Q: What does DFT-PBEsol give for In2GeSiO7 (Cm) (ε_biax = -2.25% in the (001) plane)?
A: The calculated direct band gap is 2.718 eV.

Q: What does DFT-HSE06 give for Li7TaO6 (R3)?
A: The calculated direct band gap is 6.319 eV.

Q: What does DFT-PBEsol give for MgGeN2 (R-3m)?
A: The calculated direct band gap is 2.825 eV.
Experiment gives MgGeN2 (Pna21) a band gap of 4.28 eV (film, optical transmittance).

Q: What does DFT-PBE give for SnCrO5 (I4mm) (at a pressure of 1.5 GPa) (remark: doubtful: the gap is so narrow that the bands may be crossed or inverted)?
A: The calculated direct band gap is 0.112 eV.

Task: estimate the revTPSS result for Sc2LuAlO6 (P-6m2).
Answer: calculated direct band gap 3.726 eV

Task: estimate the DFT-PBE result for copper(I) sulfide (Pn-3m).
Answer: calculated direct band gap 1.420 eV
In the lab, Cu2S (γ (chalcocite), P21/c) shows a smallest direct gap of 1.7 eV (film, 300 K, transmission and reflection).

Task: estimate the GW (G₀W₀@PBE) result for Ga2AlP2As (P3m1) (ε_[1-100] = -1%, uniaxial).
Answer: calculated direct band gap 2.341 eV

Q: What does DFT (LDA) give for SnPtS4 (P-3m1) (ε_biax = +1% in the (0001) plane)?
A: The calculated direct band gap is 1.092 eV.

Q: What does PBEsol+D3(BJ) give for a sheet of Bi3SbS6?
A: The calculated direct band gap is 1.162 eV.

Q: What does DFT-PBEsol give for IrGa3 (P42/mnm) (remark: doubtful: the gap is so narrow that the bands may be crossed or inverted)?
A: The calculated direct band gap is 0.126 eV.

Q: What does HSE06@PBE give for LiNO3 (R-3c) (+2.25% uniaxial strain along [11-20], other dimensions held)?
A: The calculated direct band gap is 5.551 eV.

Q: What does HSE06@PBE give for Ga2AlBAs4 (Pm)?
A: The calculated direct band gap is 0.893 eV.

Task: estimate the DFT-PBEsol result for ordered Sr0.5Ba0.5TiO3 (Fm-3m).
Answer: calculated direct band gap 1.767 eV
When Sr0.5Ba0.5TiO3 (alloy, Pm-3m) is measured, the smallest direct gap is 3.96 eV (film, optical transmittance).

Task: estimate the DFT (LDA) result for KScZr2O6 (Amm2).
Answer: calculated direct band gap 3.604 eV

Task: estimate the HSEsol result for ordered Li2Ge0.5Si0.5S3 (Cm).
Answer: calculated direct band gap 3.558 eV

Task: estimate the B3LYP result for zinc-blende cadmium telluride (F-43m).
Answer: calculated direct band gap 1.901 eV
Experimentally, it has a band gap of 1.44 eV (cubic, direct).

Task: estimate the DFT-HSE06 result for Pb3S2Se (P-3m1).
Answer: calculated direct band gap 0.673 eV

Task: estimate the DFT-r2SCAN result for Ba3ReH7 (P63/mmc).
Answer: calculated direct band gap 0.695 eV

Task: estimate the PBE0@PBE result for SnWO5 (Pm) (+1% biaxial strain parallel to (001), zero out-of-plane strain).
Answer: calculated direct band gap 3.369 eV

Q: What does HSE06@PBE give for Ca2SrSnF8 (P4mm)?
A: The calculated direct band gap is 4.962 eV.

Task: estimate the DFT-PBEsol result for ordered MoS1.25Se0.75 (Pm) (ε_biax = -2.4% in the (001) plane).
Answer: calculated direct band gap 1.015 eV

Task: estimate the DFT-HSE06 result for In2Ga2NAs3 (Pm) (+1% biaxial strain in the (100) plane, other dimensions held).
Answer: calculated direct band gap 0.331 eV

Q: What does PBE0@PBE give for Pb3Ge3WO12 (R3) (ε_biax = -1% in the (0001) plane)?
A: The calculated direct band gap is 5.692 eV.

Task: estimate the GW (G₀W₀@PBE) result for GeSiN2O (P21) (+1.5% biaxial strain in the (100) plane).
Answer: calculated direct band gap 5.489 eV